DFT results

Task: estimate the DFT-PBEsol result for Hf2TaAl in #123.
Answer: calculated bandgap energy 0.00 eV

Q: What does r2SCAN+D3(BJ)-ATM give for Ba3Al2MoO9 in #164?
A: The maximum zone-centre vibrational frequency of the computational cell is 751.7 cm^-1.

Task: estimate the DFT-PBEsol result for SiC in #25.
Answer: average volume per atom 10.8 Å^3/atom
Experiment gives SiC (R3m) a volume of 10.33 Å³/atom (diffraction).

Q: What does r2SCAN+D3(BJ) give for AlPSe3 in #12?
A: The E_form is -0.43 eV atom⁻¹.

Task: estimate the PBEsol+SOC result for TaNi2Sn in #225.
Answer: D(E) averaged from about 0.2 eV below to about 0.2 eV above EF 0.492 states/eV per atom

Q: What does DFT-PBEsol give for La2NSeF in C2/m (remark: doubtful)?
A: The direction-averaged hole mass mh (harmonic mean) is 1.561 m_0.

Task: estimate the mBJ result for SnGe2O6 in Ima2 (on the lattice of SnSi2O6).
Answer: calculated bandgap energy 4.76 eV

Q: What does DFT-r2SCAN give for Sc3Co2Ga in #123 (-3.6% axial strain in the [001] direction)?
A: The unit-cell edge length a is 3.235 Å, the lattice parameter c is 9.476 Å, the crystal density is 5.400 g/cc, the average nearest-neighbor distance ⟨dNN⟩ is 2.736 Å, the minimum first-shell coordination distance d_min of Ga is 2.867 Å and the maximum first-shell bond length around gallium is 3.235 Å.